| Compound | Symmetry | Functional | Result | experiment |
|---|---|---|---|---|
| PaNa$_{2}$Br$_{6}$ | P4$_{2}$/mnm | r2SCAN+rVV10 | electron density of states mass 21 m_e; effective density of conduction states at 300 K 2.4e+21 per cm³; distance to the next conduction band of its spin 0.00 eV; distance to the conduction bottom of the other spin 0.37 eV; hole density of states mass 23 m_e; effective density of valence states at 300 K 2.8e+21 per cm³ | - |
| CsAcTiO4 | P21/m | r2SCAN | formation energy -3.1 eV per atom | - |
| Cu$_{2}$Pd$_{6}$Fe | C2/m | r2SCAN | mean Bader basin volume (Fe) 10.6 Å³; mean Bader basin volume (Pd) 15.5 Å³; mean Bader basin volume (Cu) 11.3 Å³ | - |
| CaLa2Ir | R-3m | r2SCAN | absorption of a small sphere in water (400 to 700 nm) 28 μm²/μm³; absorption of a small sphere in water (700 to 1350 nm) 7.6 μm²/μm³ | - |
| C$_{15}$H$_{10}$BrClO$_{3}$ | P-1 | r2SCAN+rVV10 | distance to the next valence band 0.05 eV | - |
| C$_{8}$H$_{4}$ClN$_{2}$OTl | P2$_{1}$/c | r2SCAN+rVV10 | electrons per atom (filled shells, O 2p) 4.4; band centre from the valence band top (filled shells, O 2p) -3.50 eV; electrons per atom (filled shells, N 2p) 3.2; band centre from the valence band top (filled shells, N 2p) -4.16 eV; electrons per atom (filled shells, H 1s) 0.7; band centre from the valence band top (filled shells, H 1s) -5.80 eV | - |
| In$_{3}$Ir$_{2}$Zr$_{3}$ | P-62m | r2SCAN | states at Fermi level with spin-orbit coupling 0.31 per eV per atom | - |
| SrAg2InS4 | I-42m | r2SCAN | quadrupole coupling size (S) 18.1 MHz; highest NQR line (S) 9.13 MHz | - |
| FeMnSi$_{2}$ | P4/mmm | r2SCAN | reflectance (450 nm) 50 %; reflectance (550 nm) 43 %; reflectance (633 nm) 39 %; reflectance (650 nm) 39 % | - |
| Ba2RhCuGa6 | R-3m | r2SCAN | mean interband ε2 from 800 to 2500 nm 38 | - |
| TeCl | C2/m | r2SCAN+rVV10 shifted to the HSE06 gap | calculated onset above band gap 0.54 eV; onset of direct absorption at 10 per μm 2.60 eV; direct absorption at 589 nm 1.3 per μm; efficiency of an ideal solar cell 0.5 μm thick by direct absorption 18.5 % | - |
| Cd$_{2}$KCsP$_{2}$ | P-3m1 | r2SCAN+rVV10 | electron mass (in the ab plane) 0.074 m_e; electron mass (along c) 0.36 m_e | - |
| Ti$_{2}$CsCl$_{7}$ | P2$_{1}$/m | r2SCAN+U+rVV10 | energy above hull 7 meV/atom; density 2.99 g/cm³ | - |
| cesium ruthenate | Pnma | r2SCAN | mean Bader basin volume (Cs) 35.4 Å³; mean Bader basin volume (Ru) 12.6 Å³; mean Bader basin volume (O) 18.7 Å³ | - |
| V$_{2}$TiSe$_{4}$ | C2/m | r2SCAN | nearest neighbours (Ti–Se) 2.54 Å; nearest neighbours (V–Se) 2.54 Å | - |
| Cs2Cu2P6O18·8H2O | P-1 | r2SCAN shifted to the HSE06 gap | refractive index at 589 nm (at 46° from b) 1.49; refractive index at 589 nm (along c) 1.50; refractive index at 589 nm (at 27° from a) 1.53 | - |
| Sr4AgIn12 | Im-3m | r2SCAN | field gradient Vzz (Sr) 2.72 ×10²¹ V/m²; field gradient's asymmetry (Sr) 0.00; quadrupole coupling size (Sr) 20.1 MHz; highest NQR line (Sr) 3.34 MHz; field gradient Vzz (Ag) 0.00 ×10²¹ V/m² | - |
| CrCo$_{3}$Mg$_{2}$S$_{8}$ | R-3m | r2SCAN | distance to the next valence band of its spin 0.01 eV | - |
| In$_{6}$NiBa | P4/mmm | r2SCAN | mean Bader basin volume (Ba) 28.7 Å³; mean Bader basin volume (Ni) 17.5 Å³; mean Bader basin volume (In) 26.5 Å³ | - |
| PuSrCsCl$_{6}$ | P-31c | r2SCAN+rVV10 shifted to the HSE06 gap | refractive index at long wavelengths 1.56; electronic permittivity 2.43; refractive index at 589 nm 1.58; birefringence at long wavelengths 0.018; birefringence at 589 nm 0.019; Abbe number 56 | - |
| C$_{4}$H$_{13}$GaN$_{2}$ | P-1 | r2SCAN+rVV10 | volume 9 Å³ per atom | volume 9.65 Å³/atom (213 K, diffraction) |
| SnInYLa | Amm2 | r2SCAN | unscreened plasma energy of free electrons 2.77 eV; least unscreened plasma energy over polarisations 1.91 eV; lowest plasmon 12.35 eV; sunlight absorbed by an opaque piece 54 %; daylight through a 10 nm film 27 %; width of hyperbolic range 0.00 eV | - |
| WK$_{3}$F$_{8}$ | Cmc2$_{1}$ | r2SCAN+U | nearest neighbours (W–F) 1.95 Å; nearest neighbours (K–F) 2.63 Å | - |
| praseodymium monoxide | Fm-3m | r2SCAN | shear modulus 72.9 GPa; Young's modulus 187 GPa; Poisson ratio 0.28; density 7.91 g/cm³; hydrostatic bulk modulus 143 GPa; universal anisotropy index 1.0 | - |
| Ca4Ag3 | R-3m | r2SCAN | bulk modulus 31 GPa | - |
| CuAsS$_{2}$ | Pna2$_{1}$ | r2SCAN | nearest neighbours (As–S) 2.18 Å; nearest neighbours (Cu–S) 2.26 Å | - |
| Sc4CON2 | I4/mmm | r2SCAN | reflectance (450 nm) 32 %; reflectance (550 nm) 30 %; reflectance (633 nm) 30 %; reflectance (650 nm) 30 % | - |
| Tl2Zn3TcF12 | R-3m | r2SCAN | field gradient Vzz (Tc) 0.75 ×10²¹ V/m²; field gradient's asymmetry (Tc) 0.00; quadrupole coupling size (Tc) 2.34 MHz; highest NQR line (Tc) 0.390 MHz | - |
| SmCsGeSe$_{4}$ | P2$_{1}$2$_{1}$2$_{1}$ | r2SCAN+rVV10 | elastic constant (C11) 45.3 GPa; elastic constant (C12) 14.3 GPa; elastic constant (C13) 8.8 GPa; elastic constant (C22) 62.7 GPa; elastic constant (C23) 9.2 GPa; elastic constant (C33) 41.4 GPa | - |
| C$_{5}$H$_{5}$ClN$_{2}$ | P2$_{1}$/c | r2SCAN+rVV10 | mean electron effective mass 2.80 electron masses | - |
| Zn$_{2}$AgPt | Fm-3m | r2SCAN | colour CIELAB (L*) 92; colour CIELAB (a*) -2; colour CIELAB (b*) 28; colour CIELAB (C*) 28 | - |
| ZrZnSr$_{2}$Se$_{5}$ | Cmc2$_{1}$ | r2SCAN+rVV10 shifted to the HSE06 gap | refractive index at long wavelengths 2.70; electronic permittivity 7.29; refractive index at 589 nm 3.10; birefringence at long wavelengths 0.151; birefringence at 589 nm 0.465; onset of direct absorption at 1 per μm 1.61 eV | - |